DFT results

Q: What does r²SCAN give for Ti$_{3}$Pt$_{4}$ [I4/mmm]?
A: The density of states N(E) averaged over approximately E$_{F}$ ± 0.2 eV is 0.677 states/eV per atom.

Task: estimate the HSE result for CrAu$_{3}$ [Pm$\bar{3}$m] (-2% biaxial strain parallel to (001)).
Answer: density of states N(E) averaged over approximately E$_{F}$ ± 0.2 eV 0.215 states/eV per atom, spin polarisation of the electronic states near the Fermi level -21.27 % and highest spin moment of any atom 4.125 μ_B

Q: What does HSE06+D3 give for Xe [Im$\bar{3}$m]?
A: The CBM effective mass is 0.45 m_e.

Task: estimate the r²SCAN+D3(BJ) result for Te3As4 [R-3m] (-1.5% uniaxial strain along [0001]).
Answer: mean strain normal to the load axis 0.294 %

Q: What does LDA give for TiSn2Pt2Se10 [P3m1]?
A: The computed band gap is 0.00 eV.

Q: What does r²SCAN+D4 give for C$_{6}$H$_{8}$As$_{2}$ [P2$_{1}$/c]?
A: The CBM effective mass is 0.47 m_e.

Q: What does PBEsol+DMFT give for VS$_{2}$ [R$\bar{3}$m]?
A: The max. long-lived d moment (PM state) is 0.346 μ_B, the instantaneous d-shell moment (maximum over sites) is 1.821 μ_B and the quasiparticle mass renormalization is 1.359.

Task: estimate the HSE result for CsScS$_{2}$ [P6$_{3}$/mmc] (under an applied pressure of 0.5 GPa).
Answer: V/N 25.5 Å³ per atom

Q: What does r²SCAN+D3(BJ)+SOC give for C$_{5}$H$_{3}$Cl$_{2}$HgI$_{2}$N [C2/c]?
A: The E$_{form}$ is -0.20 eV atom⁻¹.

Task: estimate the HSE06+D3(BJ) result for HfTa$_{2}$S$_{2}$Se$_{4}$ [P3m1] (+1.5% biaxial strain parallel to (0001)).
Answer: computed band gap 0.00 eV

Task: estimate the GGA-PBEsol result for NbTe4 [P4/mcc] (-0.75% biaxial strain in the (100) plane).
Answer: V/N 28.4 Å³ per atom
Measurements on unstrained NbTe4 (P4/mcc) find a volume of 27.67 Å³/atom (diffraction).

Task: estimate the GGA-PBEsol result for CrNbCN [C2/m].
Answer: density of states N(E) averaged over approximately E$_{F}$ ± 0.2 eV 0.572 states/eV per atom, spin polarisation of the electronic states near the Fermi level 21.21 % and highest spin moment of any atom 0.567 μ_B

Q: What does BEEF-vdW give for Ir4Mn [C2/m] (at 8 GPa)?
A: The net magnetic moment μ is 0.00 μB/atom.

Task: estimate the r²SCAN result for Hf3NbCN2 [Imm2].
Answer: computed band gap 0.00 eV

Q: What does mTASK give for Sb$_{2}$SSe$_{2}$ [C2/m] (under an applied pressure of 0.5 GPa)?
A: The CBM effective mass is 0.24 m_e.

Task: estimate the GGA-PBEsol result for Sc4CuZnGa2 [R-3m].
Answer: V/N 17.8 Å³ per atom

Q: What does r²SCAN give for CmPt$_{2}$ [Fd$\bar{3}$m] (+0.5% uniaxial deformation along [111])?
A: The net magnetic moment μ is 2.35 μB/atom.

Task: estimate the HISS result for SrAg$_{4}$Zn [P$\bar{6}$m2].
Answer: lowest optical-branch frequency at the BZ center (negative for an imaginary mode) 55.18 cm⁻¹

Q: What does r²SCAN give for Pd$_{4}$AuCuSn$_{4}$ [Pm] (uniaxial ε_[010] = +3.6%, ε$_{⊥}$ = 0)?
A: The computed band gap is 0.00 eV.

Task: estimate the r²SCAN result for Cr$_{6}$CoRh [P$\bar{4}$m2] (remark: doubtful: it includes the strain energy of another functional's geometry).
Answer: E$_{form}$ 0.27 eV atom⁻¹

Task: estimate the r²SCAN result for Ba$_{2}$Pd$_{3}$Bi$_{3}$ [Immm].
Answer: E$_{form}$ -0.73 eV atom⁻¹

Q: What does optB88-vdW give for PdSe$_{2}$ [Pa$\bar{3}$]?
A: The computed band gap is 0.00 eV.
Experiment gives PdSe2 (layered pentagonal, Pbca) a band gap of 0.5 eV (optical transmission and reflection).

Task: estimate the r²SCAN+SOC result for Nb$_{3}$W$_{6}$Ta$_{2}$Mo [Immm] (under an applied pressure of 4.5 GPa).
Answer: density of states N(E) averaged over approximately E$_{F}$ ± 0.4 eV 0.549 states/eV per atom

Q: What does BEEF-vdW give for VZrS2Se2 [C2/m]?
A: The net magnetic moment μ is 0.18 μB/atom.

Q: What does GGA-PBEsol give for MgTaRh2 [Fm-3m]?
A: The density of states N(E) averaged over approximately E$_{F}$ ± 0.2 eV is 0.751 states/eV per atom, the average band velocity magnitude at E$_{F}$ is 3.112 10⁵ m/s, the elastic tensor component C$_{11}$ is 192.6 GPa, the elastic tensor component C$_{12}$ is 212.1 GPa and the elastic tensor component C$_{44}$ is 92.60 GPa.

Task: estimate the GLLB-SC result for ordered Cd$_{0.25}$Hg$_{0.25}$Zn$_{0.5}$Te [Amm2] (ordered Cm structure with 46% unlike-atom pairs).
Answer: CBM effective mass 0.06 m_e

Task: estimate the AM05 result for Sr2MgPBi [No. 123].
Answer: density of states N(E) averaged over approximately E$_{F}$ ± 0.2 eV 0.100 states/eV per atom

Task: estimate the r²SCAN-L result for YbFe$_{2}$Ge$_{2}$ [I4/mmm] (spin-restricted).
Answer: density of states N(E) averaged over approximately E$_{F}$ ± 0.4 eV 1.117 states/eV per atom and E − E$_{FM}$ (reference started ferromagnetic) 289.9 meV per Fe atom

Task: estimate the r²SCAN result for TiVSi [P4/nmm].
Answer: E$_{form}$ -0.72 eV atom⁻¹

Task: estimate the LAK result for ordered PbS$_{0.25}$Se$_{0.25}$Te$_{0.5}$ [Imm2] (remark: doubtful: it includes the strain energy of another functional's geometry).
Answer: relative energy E$_{rel}$ (reference: P4/mmm ordering) -19.72 meV atom⁻¹

Task: estimate the LDA (VWN) result for 3R beta-In$_{2}$Se$_{3}$.
Answer: density of states N(E) averaged over approximately E$_{F}$ ± 0.2 eV 0.152 states/eV per atom

Task: estimate the r²SCAN result for L21 TiCu$_{2}$Al.
Answer: a-axis lattice constant 5.984 Å, theoretical density 6.260 g/cm³ and ⟨d$_{NN}$⟩ 2.591 Å
As measured, it has a = 6.024 Å.